Simulation summary

cubic FeIr3 (Pm-3m, cubic) was studied in DFT-r2SCAN, where its magnetisation μ0M in r2SCAN equals 0.00 T. Within DFT-r2SCAN, cubic K2Sn2O3 is found to have a net moment of 0.00 μB/atom. SnMo6S8 (R-3) was studied in DFT-PBEsol, where its bulk modulus equals 88 GPa, its shear modulus equals 35 GPa and its Young's modulus equals 93 GPa. In the lab, it shows a bulk modulus of 84 GPa (high-pressure synchrotron powder diffraction). trigonal LiCrVF6 (P-31c, trigonal) (transition: Curie) was studied in r²SCAN+rVV10 fit to orders, mean field, where its mean-field Curie temperature by the fit to orders equals 183 K. monoclinic Ir2SbAsTe2 (Pc, monoclinic) was studied in DFT-r2SCAN, where its bulk modulus equals 140 GPa. orthorhombic TaFeB3 (Cmcm, orthorhombic) was studied in DFT-r2SCAN, where its net moment equals 0.00 μB/atom. Within DFT-HSE06, triclinic Ag5Cl7 (P1, triclinic) is found to have a net moment of 0.00 μB/atom. tetragonal K2O (I4/m, tetragonal) was studied in DFT-HSE06, where its volume equals 32.3 Å³/atom. Experiment gives K2O (Fm-3m) a volume of 22.22 Å³/atom (diffraction). Within r²SCAN+rVV10, trigonal LaPtI (P-3m1, trigonal) is found to have a density of 7.88 g/cm³, an energy above competing phases of -3 meV/atom and a cohesive energy of 5.38 eV/atom. Within DFT-r2SCAN, FeBeB (Pnma) is found to have a computed band gap of 0.00 eV. Within HSE06+D3, orthorhombic RbAuCO3 (Cmmm, orthorhombic) is found to have a computed least direct gap of 1.82 eV, a density of 5.97 g/cm³ and an energy above competing phases of 39 meV/atom. monoclinic La3Ge3Br2 (C2/m, monoclinic) was studied in DFT-PBE, where its volume equals 27.9 Å³/atom. In experiments on La3Ge3Br2 (C2/m), the volume is 27.17 Å³/atom (diffraction). zinc-blende AlP (F-43m) was studied in HSEsol, where its volume equals 20.3 Å³/atom. ScRh6Si4 (P-6m2) was studied in DFT-r2SCAN, where its density equals 8.32 g/cm³, its energy above competing phases equals -31 meV/atom, its cohesive energy equals 6.03 eV/atom and its states at Fermi level equals 0.33 per eV per atom. Within DFT-r2SCAN, FeRhGe (F-43m) is found to have an energy of formation of -0.20 eV/atom. scheelite-type BaMoO4 (I4_1/a, tetragonal) was studied in r²SCAN+rVV10, where its density equals 5.00 g/cm³, its energy above competing phases equals -92 meV/atom and its cohesive energy equals 6.06 eV/atom. In experiments on it, the density is 4.975 g/cm³ (scheelite).